DFT results

According to PET-OMAD-S (machine-learned potential), CHfSiW [R3m, #160] (remark: doubtful: it relaxed to a cell whose proportions differ from the given one's by over 8%) has a V/N of 14.0 Å^3/atom.

At the GGA-PBEsol level, Ge6O8Si [F-43m, #216] shows a V/N of 15.8 Å^3/atom.

At the PET-OMat-S (machine-learned potential) level, Gd2Ni8GaGe [Immm] shows a V/N of 14.2 Å^3/atom.

At the PET-OMat-S (machine-learned potential) level, iron indium sulfide [I-4, #82] (-1% (110) biaxial strain) shows a V/N of 24.4 Å^3/atom.

At the PET-OMat-S (machine-learned potential) level, MgNbCo2 [Fm-3m] shows a V/N of 13.8 Å^3/atom.

At the rVV10 level, chromium(II) iodide [Cmc2_1, #36] shows a V/N of 33.6 Å^3/atom. Experimentally, it has a volume of 33.43 Å³/atom (diffraction).

According to GAM, silver tetracyanoborate [P-43m, #215] (-0.8% (001) biaxial strain) has a V/N of 19.9 Å^3/atom.

At the r²SCAN level, Co9Hf2Zr [R-3m, #166] shows a V/N of 12.5 Å^3/atom.

According to GGA-PBEsol, NbRh2 [P6_3/mmc, #194] has a V/N of 15.1 Å^3/atom.

According to HISS, Cu3Ta13 [Amm2] has a V/N of 17.1 Å^3/atom.

At the DFT-LDA level, B2 VRu [Pm-3m] shows a V/N of 12.9 Å^3/atom. As measured, it has a volume of 13.50 Å³/atom (diffraction).

At the GGA-PBEsol level, NbMo2S4 [C2/m] shows a V/N of 16.1 Å^3/atom.